Simulation summary

## Li3SbTe4 (I-42m)
PBE results
density: 4.135 g/cm³
mean distance to the nearest neighbour: 2.751 Å
lattice constant a: 6.547 Å
lattice constant c: 12.23 Å
mean distance from the Sb site to its 4 nearest neighbours: 2.774 Å

## rutile hafnium oxide, uniaxially strained by +3.6% along [100]
r²SCAN results
theoretical band gap: 4.57 eV
observed: unstrained HfO2 (P21/c): band gap 5.9 eV

## Fe2PtNi (Pmmm)
EAM (force field) results
shear modulus (Hill average): 42.67 GPa
Young's modulus (Hill average): 118.0 GPa
Poisson's ratio (Hill average): 0.382
longitudinal speed of sound in a polycrystal: 4.177 km/s
transverse speed of sound in a polycrystal: 1.824 km/s
elastic Debye temperature: 269.1 K

## GaVC2 (P3m1), -0.75% uniaxial strain along [0001]
PBE results
hole mass (harmonic mean over directions): 0.751 m_e
energy relative to the unstrained cell: 0.482 meV/atom
uniaxial stress, positive in tension: -1.624 GPa

## K2OsMoO6 (P4/mmm, no. 123)
PET-OMat-S (machine-learned potential) results
shear modulus (Hill average): 105.9 GPa
Young's modulus (Hill average): 264.3 GPa
elastic constant C11: 352.7 GPa
elastic constant C12: 94.37 GPa
elastic constant C13: 74.94 GPa
elastic constant C33: 375.4 GPa

## manganese telluride (P63/mmc, no. 194), +2.4% (0001) biaxial strain
PBEsol results
mean Fermi velocity: 3.248 10⁵ m/s
largest spin moment on one atom: 3.660 μB
energy relative to the unstrained cell: 4.308 meV/atom
mean in-plane stress, positive in tension: 1.640 GPa
observed: MnTe (P63/mmc): ordered moment 4.62 μB (for Mn, at 2 K, by neutron diffraction, on a single crystal)

## Sn2PI (Pmc21, no. 26), -0.75% (100) biaxial strain
rev-vdW-DF2 results
volume: 30.9 Å³/atom

## Bi2SbS3 (P3m1, no. 156)
WC results
theoretical band gap: 0.00 eV

## SnSi5 (P3m1, no. 156), lattice parameters set to GeSi5 values
GFN1-xTB (tight binding) results
bulk modulus: 100 GPa

## Li2Y (Fd-3m), on the lattice of Li2Ca
LDA results
density of states within about 0.2 eV of the Fermi level: 0.987 states/eV per atom
shear modulus (Hill average): 7.65 GPa
Young's modulus (Hill average): 19.70 GPa
elastic constant C11: 27.40 GPa
elastic constant C12: 9.47 GPa
elastic constant C44: 6.88 GPa

## tin monosulfide (Fm-3m, no. 225), lattice parameters set to GeS values
PET-OMat-S (machine-learned potential) results
elastic constant C11: 289.6 GPa
elastic constant C12: 17.84 GPa
elastic constant C44: -11.82 GPa

## GeSc2Se2Te2 (I-4m2, no. 119), -2% (001) biaxial strain
PET-OMat-S (machine-learned potential) results
energy relative to the unstrained cell: 9.839 meV/atom
mean in-plane stress, positive in tension: -3.152 GPa